DFT results

| compound | space group | case | functional | remark | result | experiment |
|---|---|---|---|---|---|---|
| InTe | Fm3̄m, no. 225 | Zr(In), 1 in 16 | HSE06 | doubtful: it includes the strain energy of another functional's geometry | substitution energy -1.16 eV | - |
| NbS₂ | P6̄m2, no. 187 | 2D slab, 3 layers | r2SCAN+D3(BJ) | - | density of states N(E) averaged over approximately EF ± 0.2 eV 0.898 states/eV per atom | - |
| Hf₅SnSb₂ | I4/mcm, no. 140 | - | PBEsol | - | formation energy per atom -0.51 eV/atom | - |
| Nb₂CN | Cmc2₁, no. 36 | - | HSE12s | - | density of states N(E) averaged over approximately EF ± 0.2 eV 0.431 states/eV per atom | - |
| SnGe₅ | P6₃mc, no. 186 | neutral V(Ge) (site 4 of 5), 48-atom cell | SCAN | - | theoretical energy separation between the highest filled and lowest empty states 0.000 eV | - |
| D024 TiPt3 | P63/mmc | Si substituting for Pt (site 2 of 2), 1 in 24 | rev-vdW-DF2 | doubtful: it includes the strain energy of another functional's geometry | substitution energy 0.74 eV | - |
| SrCuGe (110) surface | I4₁md, no. 109 | 7.6 Å film | r2SCAN | - | WF 3.39 eV | - |
| ZnGeO3 | Pnma | P substituting for Zn, 1 in 8 | HSE06 | - | theoretical widest band gap in the vicinity of the Fermi level 1.705 eV; theoretical energy separation between the highest filled and lowest empty states 0.000 eV | - |
| brannerite-type UTi₂O₆ | - | - | MACE-MPA-0 (machine-learned potential) | - | formation energy per atom -3.28 eV/atom | formation enthalpy = -2978 kJ/mol (for the composition U₀.₉₇Ti₂.₀₃O₆, at 298 K, by oxide melt solution calorimetry) |
| AgZnGa (112̄0) surface | P3m1, no. 156 | 5.8 Å film | LDA | doubtful | density of states N(E) averaged over approximately EF ± 0.2 eV 0.348 states/eV per atom | - |
| Li₂MnZrSe₄ | P2/m, no. 10 | neutral Mn(Li) (site 1 of 2), 32-atom cell | r2SCAN | not the ground state | density of states N(E) averaged over approximately EF ± 0.4 eV 0.120 states/eV per atom; near-EF spin polarization -26.75 %; net spin magnetisation per cell 24.2 μB; largest single-site spin moment (m_max) 4.524 μB | - |
| V₅Mo₇ (100) surface | C2/m, no. 12 | 6.5 Å film | HSE06 | doubtful: it includes the strain energy of another functional's geometry | γ_surf 3.31 J/m^2 | - |
| CuAsSe₂ | - | film, in (100) orientation,, about 8 Å thick (on the ordered crystal's own axes), with P for the outermost As | HISS | - | electron affinity 4.77 eV | - |
| Rb₂Pt₄Se₃S₃ | P1, no. 1 | - | HSE06 | - | ρ 6.847 g/cm^3; mean distance to the closest neighbouring atom 2.552 Å; a-axis lattice constant 7.178 Å; lattice parameter b 7.236 Å; lattice parameter c 7.861 Å; avg. distance from Se to its 3 NNs 2.466 Å | - |
| Cd₃Zn₂Se₂Te₃ (112̄0) surface | R3m, no. 160 | 4.4 Å film | r2SCAN | - | electron affinity 3.34 eV | - |
| TaV5C6 | C2/m | neutral V vacancy (site 3 of 3), 36-atom cell | HSE06 | - | density of states N(E) averaged over approximately EF ± 0.4 eV 0.335 states/eV per atom | - |
| La₅SiTe₄ (100) surface | I4/m, no. 87 | 10.0 Å film | HSE06 | - | theoretical Eg 0.00 eV | - |
| Li₂MgCdBi₂ | P4̄m2, no. 115 | Ag(Mg), 1 in 4 | HSE06 | doubtful | net spin magnetisation per cell 0.250 μB; largest single-site spin moment (m_max) 0.027 μB | - |
| K₈BC₇ | P1, no. 1 | middle pair | PBEsol | - | theoretical energy separation between the highest filled and lowest empty states 0.654 eV | - |
| body-centered cubic Ta | - | Y(Ta), 1 in 32 | r2SCAN+SOC | doubtful: it includes the strain energy of another functional's geometry | substitution energy 2.01 eV | - |
| Mg₂La₃In₄ (010) surface | C2/m, no. 12 | 9.9 Å film | PET-OMAD-S (machine-learned potential) | - | γ_surf 0.72 J/m^2 | - |
| Fr₂TlTaO₄ | Imm2, no. 44 | neutral Tl(Ta), 32-atom cell | DSH | doubtful | theoretical widest band gap in the vicinity of the Fermi level 2.834 eV; theoretical energy separation between the highest filled and lowest empty states 2.834 eV | - |
| La2HfZrO7 | Imma | neutral La vacancy (site 2 of 2), 44-atom cell | r2SCAN | - | mean radial shift ⟨Δr⟩ of the defect's first neighbours (negative if inward) 0.185 Å; largest displacement magnitude among host-lattice atoms 0.261 Å | - |
| Sc₆Ru₅Ag (001) surface | Immm, no. 71 | 6.7 Å film | SevenNet-0 (machine-learned potential) | - | γ_surf 1.58 J/m^2 | - |
| MoGe₂ (0001) surface | P6₂22, no. 180 | 9.0 Å film | PBEsol | - | WF 4.35 eV | - |
| Ba₂MgS₂I₂ | I4/mmm, no. 139 | - | PBEsol+D3 | - | me* 0.43 m0 | - |
| Ta₃TiVC₅ | R3m, no. 160 | Hf(Ta) (site 3 of 3), 1 in 12 | r2SCAN+SOC | doubtful: the cells may differ in a second way, such as a distortion that only some of them made, so their differences needn't come from the stated change | substitution energy -0.79 eV | - |
| MoVSe2Te2 | P3m1 | Sc substituting for V, 1 in 4 | r2SCAN+rVV10 | - | a-axis lattice constant 3.472 Å; lattice parameter c 13.56 Å; ⟨dNN⟩ (dopant site, 6-fold coordination) 2.742 Å; volumetric strain based on volume per atom 1.965 % | - |
| Sr₂MgAu₄Ge₃ | P4̄m2, no. 115 | Ag(Au) (site 1 of 3), 1 in 16 | HSE06 | - | density of states N(E) averaged over approximately EF ± 0.4 eV 0.327 states/eV per atom | - |
| Mg₃Sn₅O₈ | Cmm2, no. 35 | - | HLE17 | - | theoretical Eg 1.83 eV | - |
| Sr₂Fe₂OSe₂F₂ (100) surface | I4/mmm, no. 139 | 8.0 Å film | HSEsol | doubtful: the run may have ended in a false, metastable or unconverged electronic or spin state | magnetic moment per atom 0.84 μ_B/atom | - |
| LaOBr | - | film, in (101) orientation,, about 14 Å thick, with Bi for the outermost La | HSEsol | - | theoretical minimum vertical band gap 3.400 eV | - |